Pb2ZrTiO6 in Amm2
functional: MACE-MPA-0 (machine-learned potential)
remark: doubtful: it relaxed to a cell whose proportions differ from the given one's by over 8%
volume: 15 Å³ per atom

Cd3Se2Te in P3m1, trigonal
functional: DFT (PBEsol)
volume: 30 Å³ per atom

β-brass (CuZn) in Pm-3m
functional: DFT (PBEsol)
volume: 12 Å³ per atom
experiment: volume 12.77 Å³/atom (diffraction)

B1 scandium mononitride
functional: SevenNet-0 (machine-learned potential)
volume: 11 Å³ per atom
experiment: volume 10.94 Å³/atom (diffraction)